compound & symmetry & measured & method & volume [Å³/atom] \\
\hline
SrAgBi & P6$_{3}$/mmc, No. 194 & volume 29.10 Å³/atom (diffraction) & r2SCAN+rVV10 & 29.5 \\
Sc$_{8}$CoCu$_{2}$ & C2/m, No. 12 & - & DFT-r2SCAN & 20.0 \\
Sr5CdNb36O96 & C2 & - & DFT-r2SCAN & 12.9 \\
Au$_{2}$Al$_{2}$Te$_{3}$Se & C2, No. 5 & - & r2SCAN+rVV10 & 28.1 \\